DFT results

Formula, Space group, System, Functional, Remark, Result, experiment
Ga2AlAs2Sb, P3m1, "Si substituting for As (site 1 of 4), 1 in 12", DFT-r2SCAN, -, lattice constant a 4.090 Å; lattice constant c 20.48 Å; mean distance from the doped site to its 4 nearest neighbours 2.423 Å; change in volume per atom -0.616 %, -
YFe4As2, "P42/mnm, tetragonal", -, DFT-r2SCAN, -, lattice constant a 7.559 Å; lattice constant c 3.725 Å, -
anhydrous lithium hydroxide (LiOH), "P4/nmm, tetragonal", -, r²SCAN+D3(BJ), -, lattice constant a 3.486 Å, "a = 3.55, c = 4.33 Å (PH4I type (B10))"
HfNb2AlC2, "P63/mmc, hexagonal", -, DFT-r2SCAN, -, lattice constant a 3.164 Å; lattice constant c 19.22 Å, -
Be3CdS4, "P-43m, cubic", -, DFT-HSE06, -, lattice constant a 5.126 Å; density 3.301 g/cm³; mean distance to the nearest neighbour 2.192 Å; mean distance from Cd to its 4 nearest neighbours 2.436 Å, -
Mg7Au, Fm-3m, "Li substituting for Mg (next to 12 Mg), 1 in 56", DFT-r2SCAN, -, lattice constant a 8.704 Å; mean distance from the doped site to its 12 nearest neighbours 3.062 Å; change in volume per atom -0.427 %, -
LaPt4CuGa2, "R-3m, rhombohedral", "silicon on the gallium site, 1-in-8 replacement", DFT-r2SCAN, -, lattice constant a 4.239 Å; lattice constant c 26.83 Å; mean distance from the doped site to its 10 nearest neighbours 2.712 Å; change in volume per atom -0.342 %, -
anticotunnite dilithium oxide, -, "rubidium on the lithium site (3-fold site), 1-in-32 replacement", DFT-HSE06, -, lattice constant a 5.245 Å; lattice constant b 3.187 Å; lattice constant c 5.877 Å; mean distance from the doped site to its 3 nearest neighbours 2.483 Å; change in volume per atom 8.591 %, -
UCoGa5, P4/mmm, -, DFT-PBEsol, -, lattice constant a 4.178 Å; lattice constant c 6.595 Å, "a = 4.233, c = 6.723 Å (diffraction)"
Ti3Cu4, "I4/mmm, tetragonal", "tungsten on the titanium site (10-fold site), 1-in-15 replacement", DFT-r2SCAN, -, lattice constant a 3.105 Å; lattice constant c 19.83 Å; mean distance from the doped site to its 10 nearest neighbours 2.635 Å; change in volume per atom -0.345 %, -
ZrVF6, "I4/mmm, tetragonal", -, DFT-r2SCAN, -, lattice constant a 5.759 Å; lattice constant c 8.142 Å, -
BaAu2GaSi, "Cmme, orthorhombic", "palladium on the gold site (4-fold site), 1-in-12 replacement", DFT-r2SCAN, -, lattice constant a 6.447 Å; lattice constant b 6.463 Å; lattice constant c 10.47 Å; mean distance from the doped site to its 4 nearest neighbours 2.563 Å; change in volume per atom -0.547 %, -
HfTi5Nb2N8, I4/mmm, -, DFT-PBEsol, -, lattice constant a 6.078 Å; lattice constant c 8.583 Å, -
InGaAl3As5, "Cm, monoclinic", -, DFT-r2SCAN, -, lattice constant a 13.49 Å; lattice constant b 4.070 Å; lattice constant c 9.980 Å, -
W3ReS7Se, P3m1, -, r²SCAN+D3(BJ), -, lattice constant a 3.167 Å; lattice constant c 25.05 Å, -
TlSbSe2, "P1, triclinic", -, DFT-PBEsol, -, lattice constant a 4.087 Å; lattice constant b 8.996 Å; lattice constant c 12.48 Å, -
CrHfCN, "Cm, monoclinic", -, DFT-r2SCAN, -, lattice constant a 5.435 Å; lattice constant b 3.163 Å; lattice constant c 5.283 Å, -
Ca2Pd3Au, R-3m, -, DFT-r2SCAN, -, lattice constant a 5.488 Å; lattice constant c 13.36 Å, -
ScAl4N5, "Cm, monoclinic", "silicon on the nitrogen site (site 4 of 5), 1-in-15 replacement", DFT-r2SCAN, -, lattice constant a 10.46 Å; lattice constant b 3.220 Å; lattice constant c 7.979 Å; mean distance from the doped site to its 4 nearest neighbours 2.354 Å; change in volume per atom 5.269 %, -
Sc2GaAlN4, "Pm, monoclinic", -, DFT-HSE06, -, lattice constant a 4.570 Å; lattice constant b 3.280 Å; lattice constant c 6.693 Å, -
Rb2MgMnF6, P4/mmm, -, DFT-r2SCAN, not the ground state, lattice constant a 5.851 Å; lattice constant c 4.149 Å; density 4.257 g/cm³; mean distance to the nearest neighbour 2.206 Å; mean distance from Rb to its 12 nearest neighbours 2.929 Å, -
Pd9AgSn2, "P4/mmm, tetragonal", -, DFT-r2SCAN, -, lattice constant a 4.011 Å; lattice constant c 11.82 Å, -
KTl, "Cmce, orthorhombic", -, DFT-r2SCAN, -, lattice constant a 15.59 Å; lattice constant b 15.29 Å; lattice constant c 8.043 Å, -
Pt3Cu4Pb, P-1, -, DFT-r2SCAN, -, lattice constant a 3.956 Å; lattice constant b 4.679 Å; lattice constant c 7.260 Å; density 14.92 g/cm³; mean distance to the nearest neighbour 2.629 Å; mean distance from Pb to its 12 nearest neighbours 2.798 Å, -